compound  symmetry  system  functional  heat of formation [eV atom⁻¹]  experiment
Ag3MoO3F3  R3, no. 146  -  r2SCAN  -1.6  -
RbCoCrF6  C2/m, no. 12  -  r²SCAN+U  -2.9  -
Zn2SiSe4  I-42m  -  r2SCAN  -0.7  -
MgTi3N4  Cmmm, no. 65  -  r2SCAN  -1.8  -
Hf3Nb2B6  Cmmm, no. 65  -  r2SCAN  -0.9  -
Ti3Zn2Al2  I4/mmm  -  r2SCAN  -0.4  -
scheelite zirconium germanate  -  -  HSE06  -2.7  -
orthorhombic Cu3AsS4  -  -  HSE06  -0.3  formation enthalpy -179 kJ/mol (enargite, 298.15 K)
Y3Si  Pnma, no. 62  -  r2SCAN  -0.5  -
CoC4H2O4·3H2O  P-1, no. 2  -  r²SCAN+U+rVV10  -0.9  -
CaMnGe  P4/nmm, no. 129  -  r2SCAN  -0.6  -
Cu2MgSnTe4  I-4, no. 82  -  r²SCAN+rVV10  -0.4  -
Ca2Cu3Si5  Ibam  -  r2SCAN  -0.3  -
scheelite-type LiBiF4  -  -  r²SCAN+rVV10  -2.8  -
Ag3PS4  Cm  no spin  HSE06  -0.3  -
tetragonal indium monotelluride  -  -  r²SCAN+rVV10  -0.4  formation enthalpy -71.2 kJ/mol (298.15 K, direct synthesis in a calorimetric bomb)
CaFeC  P4/nmm, no. 129  -  r²SCAN+rVV10  0.0  -
Co2Mn3O8  Pmn2_1, no. 31  -  HSE06  -1.7  -
C4H2O2SCl2  C2/c  -  r²SCAN+rVV10  -0.2  -
Ca4NiZn3  Pmm2  -  r2SCAN  -0.2  -
Mg3Rh3Bi  R-3m  -  r2SCAN  -0.4  -
ScGeSe3  R-3, no. 148  -  HSE06+D3  -1.1  -
Ti2FeRu3Rh2B2  P2/m  -  r2SCAN  -0.6  -
ferberite (iron(II) tungstate)  P2/c, no. 13  -  r²SCAN+U  -2.0  formation enthalpy -1184 kJ/mol (298 K)